Calculated properties

crystal & space group & case & functional & remark & result & lab value \\
\hline
SbGaS2Se & Cmc2_1, no. 36 & - & HSE06+D3(BJ) & - & computed energy gap 2.15 eV & - \\
CaPb2Te3 & C2/m, no. 12 & - & GGA-PBEsol & - & atomic volume 32.9 Å3/atom & - \\
Co2NiPt2 & R3m, no. 160 & - & HSE12 & - & electronic DOS in a window of about ±0.2 eV centered on the Fermi energy 0.347 states/eV per atom; electron spin polarization in an energy window around E_F -32.69 %; highest spin moment of any atom 2.393 μB & - \\
CsScTe2 & P6_3/mmc, no. 194 & - & HSE & - & minimum optical phonon frequency ω_min at the Γ point (imaginary modes negative) 29.31 cm-1 & - \\
MnCr2SiSe6 & R3, no. 146 & +2% biaxial (0001) strain at constant perpendicular cell length & PBEsol+DMFT & - & largest long-lived d-shell local moment in the paramagnetic state 4.394 μB; maximum short-time (τ = 0) d-shell moment 4.447 μB & - \\
UPdSb2 & P4/nmm & +2% biaxial strain in the (001) plane & LDA & - & electronic DOS in a window of about ±0.4 eV centered on the Fermi energy 1.906 states/eV per atom; highest spin moment of any atom 1.774 μB & - \\
As2S2Se & R3m, no. 160 & biaxial ε_∥ = +0.5%, (0001) plane & HLE17 & - & computed energy gap 1.08 eV & unstrained As2S2Se (amorphous): optical gap 1.79 eV (298 K, glass; edge at 15% transmission, 0.178 cm thick (absorption about 8 cm-1), optical transmission) \\
VCu8 & I4/mmm, no. 139 & in the VRh8 lattice & HSE & - & electronic DOS in a window of about ±0.2 eV centered on the Fermi energy 0.285 states/eV per atom; electron spin polarization in an energy window around E_F 1.14 %; highest spin moment of any atom 2.763 μB & - \\
ScTlSe2O8 & P-3m1 & - & r²SCAN & doubtful & hole effective mass m_h* harmonically averaged over directions 3.498 m0 & - \\
BaSrBi4O12 & C2/m, no. 12 & biaxial ε_∥ = -0.8%, (001) plane & GGA-PBEsol & - & atomic volume 16.6 Å3/atom & - \\
hexagonal tungsten trioxide & P6/mmm, no. 191 & biaxial ε_∥ = +1%, (11-20) plane & HSE & - & atomic volume 15.1 Å3/atom & unstrained WO3 (P6/mmm): volume 14.99 Å³/atom (diffraction) \\
TiPt2S2Se4 & P3m1, no. 156 & - & GFN1-xTB (tight binding) & doubtful: it relaxed to a cell whose proportions differ from the given one's by over 8% & electronic DOS in a window of about ±0.2 eV centered on the Fermi energy 1.181 states/eV per atom & - \\
Mg5NiIn & P4/mmm & +1.5% biaxial strain in the (001) plane, other dimensions held & r²SCAN & - & electronic DOS in a window of about ±0.2 eV centered on the Fermi energy 0.385 states/eV per atom; elastic strain energy 3.034 meV/atom; mean in-plane normal stress in the tension-positive convention 1.637 GPa & - \\
SrMn3O4 & Cmmm & - & GGA-PBEsol & - & formation enthalpy -1.66 eV/atom & - \\
Co2Nb3Ge4 & C2/m, no. 12 & in the Co2Hf3Ge4 lattice & r²SCAN & - & total magnetic moment per atom 0.18 μB/atom & - \\
CaGeBr6 & Fm-3m, no. 225 & - & SOGGA & - & formation enthalpy -0.97 eV/atom & - \\